HfTi3Si8 [C222]; DFT (PBE); unit cell dimension a: 4.871 angstrom; lattice parameter b: 8.664 angstrom; length of lattice vector c: 8.371 angstrom; ρ_calc: 5.140 g/cm^3; average nearest-neighbour interatomic distance: 2.569 angstrom; shortest Si–neighbor distance in the first coordination shell: 2.557 angstrom
Pb2TiSnO6 [P4/mmm]; SevenNet-l3i5+D3(BJ) (machine-learned potential) (remark: without LO-TO splitting); maximum zone-center phonon frequency (no LO-TO splitting): 733 cm⁻¹
WSeTe [P-6m2]; r2SCAN+D3(BJ); atomic volume: 22.9 A^3/atom
Ta2TiMoS8 [Pmm2]; r2SCAN+D3(BJ); atomic volume: 19.0 A^3/atom
magnesium silicon nitride (MgSiN2) [R-3m]; MACE-MPA-0 (machine-learned potential); ΔE relative to Pna21: 287.9 meV per atom
B1 yttrium arsenide, -2.25% uniaxial strain parallel to [001]; DFT (PBE); lowest optical phonon frequency at Γ (imaginary shown as negative): 172.4 cm⁻¹
RbScHf2O6 [Amm2], at a pressure of 7.5 GPa; r2SCANh; theoretical band gap: 4.91 eV
Fe6CoPt [P4/mmm], ε_biax = +0.8% in the (100) plane; PET-OMat-S (machine-learned potential); atomic volume: 12.5 A^3/atom
TiV2NbSe8 [Cmm2]; DFT (PBEsol) (remark: doubtful); highest spin moment of any atom: 0.892 μB
MnCu3 [Cmmm], +1.5% uniaxial strain along [010], other dimensions held; DFT (PBE) (remark: not the ground state); near-Fermi-level density of states (DOS, window half-width ≈ 0.2 eV): 0.456 states/eV per atom; average Fermi velocity: 4.559 10⁵ m/s; electron spin polarization in an energy window around E_F: -35.97 %; highest spin moment of any atom: 3.415 μB
Zn2SeS [P-4m2], ε_biax = +1% in the (001) plane; DFT (PBEsol); atomic volume: 20.9 A^3/atom
CaTlInN2 [Cm]; DFT (PBEsol) (remark: doubtful: the gap is so narrow that the bands may be inverted); m_e*: 0.07 m_e
Sr2TiSnO6 [Pmm2], at a pressure of 5 GPa; r2SCAN+D3(BJ)-ATM; atomic volume: 12.3 A^3/atom
Ba2ZrSnO6 [P4/mmm]; DFT (PBEsol); atomic volume: 14.3 A^3/atom
Ti3SSe5 [P3m1]; optB88-vdW; formation energy from the elements: -1.27 eV/atom
beta-GaS [P63/mmc], started as P63/mmc; r2SCAN+D3(BJ); atomic volume: 21.6 A^3/atom; vs experiment: volume 21.57 Å³/atom (diffraction)
ZrCrN2 [P4/mmm], +2.25% biaxial strain in the (001) plane, other dimensions held; DFT (PBE); magnetic moment: 0.77 μB per atom
LiMnO2 [P2/c], at 4 GPa; PBE+U; magnetic moment: 0.00 μB per atom
Li2CrTe2 [P-4m2]; HSE03; magnetic moment: 0.80 μB per atom
ZrNbN2 [P-1]; DFT (PBEsol); atomic volume: 11.1 A^3/atom
FeB-type YNi; DFT (PBEsol); atomic volume: 19.3 A^3/atom; vs experiment: volume 20.34 Å³/atom (diffraction)
strontium carbide (SrC2) [I4/mmm], constrained to the CaC2 lattice; DFT (PBE); static ε_r: 8.6
CdZn3STe3 [Pm], ε_biax = +1% in the (001) plane; PET-OMat-S (machine-learned potential); atomic volume: 28.9 A^3/atom
titanium orthosilicate (TiSiO4) [C2], +1.5% biaxial strain in (100), no Poisson relaxation; DFT (PBE); average nearest-neighbour interatomic distance: 1.709 angstrom; shortest Ti–neighbor distance in the first coordination shell: 1.816 angstrom; first-shell Ti bond distance (max.): 1.830 angstrom
O3-NaScO2, ε_biax = +4.5% in the (0001) plane; hybrid DFT (HSE06); theoretical direct band gap: 6.200 eV
SnBi [I-4m2], +3.6% biaxial strain in (100), no Poisson relaxation; DFT (r2SCAN); near-Fermi-level density of states (DOS, window half-width ≈ 0.2 eV): 0.566 states/eV per atom; average Fermi velocity: 10.51 10⁵ m/s; energy difference ΔE with respect to the unstrained lattice: 26.15 meV per atom; average in-plane stress (tensile positive): 3.380 GPa
Al3GaSb2As2 [Cmm2], +3.6% biaxial strain in (001), no Poisson relaxation; PET-OMAD-S (machine-learned potential); energy difference ΔE with respect to the unstrained lattice: 24.90 meV per atom; average in-plane stress (tensile positive): 3.970 GPa
B2SbAs [P-4m2]; DFT (PBE); compression modulus: 109 GPa
Hg2Ca2AsSb [P4mm], constrained to the Na2Ca2AsSb lattice; DFT (PBEsol); near-Fermi-level density of states (DOS, window half-width ≈ 0.2 eV): 0.551 states/eV per atom
Al3PAsSb [P3m1]; RPBE; atomic volume: 25.3 A^3/atom
cristobalite-type boron phosphate, constrained to the BAsO4 lattice; DFT (PBEsol); average nearest-neighbour interatomic distance: 1.485 angstrom; avg. NN distance at the P site (4 neighbors): 1.541 angstrom
TiLi [P4/nmm]; DFT (PBE) (remark: doubtful); average Fermi velocity: 2.578 10⁵ m/s